Calculated properties

formula  symmetry  case  lab value  functional  remark  direction-averaged hole mass m_h (harmonic mean) [m_e]
bismuth oxyselenide  #139  +1.5% uniaxial strain along [100]  unstrained Bi2O2Se (I4/mmm): hole mass 0.3 m_e (single crystal, transverse, ARPES)  PBEsol+D3(BJ)  doubtful: the gap is so narrow that the bands may be inverted  0.463